With DFT (PBEsol), we obtain for Ga5As4Sb (space group I-4m2, No. 119) (lattice fixed to that of Ga5P4Sb) a computed band gap of 0.63 eV.
In experiments on Cd0.5Zn0.5S0.5Se0.5 (wurtzite, P63mc), the band gap is 2.45 eV (film, 300 K, optical transmission). With WC, we obtain for CdZnSSe (space group P3m1) (-1.6% uniaxial strain along [0001]) a computed band gap of 0.63 eV.